Simulation summary

With PBE0@PBE, we obtain for the (001) surface of α-cristobalite GeO2 (P41212) (5.4 Å film) a conduction band minimum below the vacuum level of 5.09 eV.
With PBEsol, we obtain for neutral interstitial O in B1 zirconium(IV) carbide (32-atom cell) a largest displacement of a host atom of 0.144 Å.
Calculations on ordered Al₁.₅In₀.₅NAs (P3m1, trigonal) with MACE-MPA-0 (machine-learned potential) yield an enthalpy of formation of -0.46 eV atom⁻¹.
Calculations on a (0001) slab of elemental ruthenium (about 9 Å thick, with Pd for the outermost Ru) with PBEsol yield a theoretical energy band gap of 0.00 eV.
Calculations on CsCNO (Pnma, orthorhombic) with PBE yield a theoretical energy band gap of 4.69 eV.
With RPBE, we obtain for Ti2Ta2NbVSi12 (C2) a density of electronic states g(E) within roughly 0.4 eV on either side of the Fermi level of 0.296 states/eV per atom.
Calculations on a neutral Ga-site vacancy (site 4 of 4) in ordered In₀.₅Ga₀.₅As (Pm, monoclinic) (32-atom cell, from the pure elements) with PBE (remark: doubtful: it includes the strain energy of another functional's geometry) yield an E_form of 2.55 eV.
With rev-vdW-DF2, we obtain for a (001)-oriented surface of IrSn₄ (Ccce, orthorhombic) (12.6 Å film) a density of electronic states g(E) within roughly 0.2 eV on either side of the Fermi level of 0.592 states/eV per atom.
With RPBE, we obtain for Sc substituting for Ti in FeB-type TiSi (Pnma) (6.25% Sc) a density of electronic states g(E) within roughly 0.4 eV on either side of the Fermi level of 0.436 states/eV per atom.
Calculations on ScBiAlGaO₆ (R3, rhombohedral) with MACE-MPA-0 (machine-learned potential) yield a Debye temperature from elastic wave velocities of 475.0 K.
With PET-OMat-S (machine-learned potential), we obtain for K₅NaMnCl₈ (Immm, orthorhombic) an enthalpy of formation of -1.92 eV atom⁻¹.
With PBEsol, we obtain for a (101̄0)-oriented surface of ordered Zr₀.₅Ti₀.₅N (R3̄m, rhombohedral) (3.6 Å film) (remark: doubtful: it includes the strain energy of another functional's geometry) a γ_surf of 2.97 J/m2.
With PBEsol, we obtain for SrLa (P6̄m2, hexagonal) (remark: without LO-TO splitting) a highest-frequency Γ mode without LO–TO splitting of 108 cm^-1.
Calculations on the (100) surface of Ga3AsSb2 (I-4m2) (6.3 Å film) with SCAN (remark: doubtful: it includes the strain energy of another functional's geometry) yield a γ_surf of 0.63 J/m2.
Calculations on a free-standing 2D crystal of ordered InSbTe₂.₅Se₀.₅ with HSE06 (remark: doubtful: it includes the strain energy of another functional's geometry) yield a mixing enthalpy ΔH_mix with respect to InSbTe₃ and InSbSe₃ in the same 2D structure of 20.36 meV atom⁻¹.
Calculations on a (100)-oriented surface of V₂RhCoGe₂ (Pmn2₁, orthorhombic) (5.6 Å film) with vdW-DF-cx yield a vacuum work function of 4.65 eV.
Calculations on a (001)-oriented surface of C54 titanium disilicide (6.4 Å film) with PBE yield a vacuum work function of 3.78 eV. Measurements on TiSi2 (Fddd) find a work function of 4 eV (approximate mid-value of reported values).
Calculations on a neutral O interstitial in Fe2TeSO8F2 (C2) (28-atom cell) with PBE yield a net magnetic moment of the simulation cell (spin only) of 0.000 μB and a largest on-site spin moment of 4.117 μB.
With PBE, we obtain for a neutral O-site vacancy (site 2 of 4) in MnFeV₂O₇ (C2, monoclinic) (33-atom cell) a net magnetic moment of the simulation cell (spin only) of 29 μB and a largest on-site spin moment of 3.857 μB.
Calculations on SnPbF₄ (P4/mmm, tetragonal) with PBEsol yield a ρ of 6.687 g cm⁻³, a mean NN distance of 2.520 Å, a mean bond length at the Pb site for 8-fold coordination of 2.547 Å and a mean bond length at the Sn site for 8-fold coordination of 2.515 Å. As measured, SnPbF4 (tetragonal, P4/nmm) has a density of 6.57 g/cm³ (X-ray density).
Calculations on neutral antisite B on the C sublattice (next to 2 C and 2 N) in BC₂N (Pmm2, orthorhombic) (32-atom cell) with PBE yield a mean outward NN displacement Δr around the defect of 0.049 Å and a largest displacement of a host atom of 0.057 Å.
Calculations on alpha-elemental tin with PBE yield a V/N of 36.8 Å³/atom. Experimentally, Sn (Fd-3m) has a volume of 34.19 Å³/atom (diffraction).
With PBEsol, we obtain for Y₂TaNbO₇N (P1, triclinic) (middle pair) a net magnetic moment of the simulation cell (spin only) of 2 μB, a largest on-site spin moment of 1.132 μB and an energy change ΔE on forming the pair from isolated defects of -0.175 eV.
With PBE, we obtain for VCr₂Ta₃C₆ (P3, trigonal) a density of electronic states g(E) within roughly 0.4 eV on either side of the Fermi level of 0.482 states/eV per atom and a mixing energy relative to VTaC₂ and CrTaC₂ in the P6̄ structure of -15.14 meV atom⁻¹.
With PBE, we obtain for La substituting for Ba in BaPt5 (P6/mmm) (under -1.5% of biaxial strain in the (0001) plane, 16.7% La) a cell parameter a of 5.520 Å, a c lattice constant of 4.408 Å, a ⟨d⟩ from the doped site to its 18 NNs of 3.385 Å and a change in cell volume per atom of 0.030 %.
With r2SCAN+rVV10, we obtain for a free-standing 2D crystal of boron nitride (P6̄m2, hexagonal) (1 layer) (remark: doubtful: it includes the strain energy of another functional's geometry) an enthalpy of formation of -1.39 eV atom⁻¹.
Calculations on a (001)-oriented surface of galena (lead monosulfide) (15.0 Å film) with PBEsol yield a VBM depth below vacuum of 4.28 eV. When PbS (Fm-3m) is measured, the ionisation energy is 5 eV (photoemission threshold).
With MACE-MPA-0 (machine-learned potential), we obtain for a neutral S vacancy (next to 3 V) in WVS4 (P-6m2) (24-atom cell, from the pure elements) (remark: doubtful: it includes the strain energy of another functional's geometry) an E_form of 1.25 eV.
Calculations on Al substituting for Zn in CuZn2GaS4 (I-42m) (1 in 8) with r2SCAN yield a substitution energy of 1.18 eV.
Calculations on neutral antisite Pd on the Al sublattice in Li₂PdAl (F4̄3m, cubic) (32-atom cell) with PBE yield a mean outward NN displacement Δr around the defect of 0.012 Å and a largest displacement of a host atom of 0.119 Å.
With LDA, we obtain for substitutional Cl on the O site in tetragonal scheelite bismuth vanadium tetraoxide (3.12% Cl) a net magnetic moment of the simulation cell (spin only) of 1 μB and a largest on-site spin moment of 0.954 μB.
Calculations on a (110)-oriented surface of NaCl-type strontium monotelluride (9.4 Å film) with HSE06+D3(BJ) yield a theoretical direct band gap of 2.568 eV. Experimentally, bulk SrTe (Fm-3m) has a smallest direct gap of 3.6 eV (optical spectroscopy).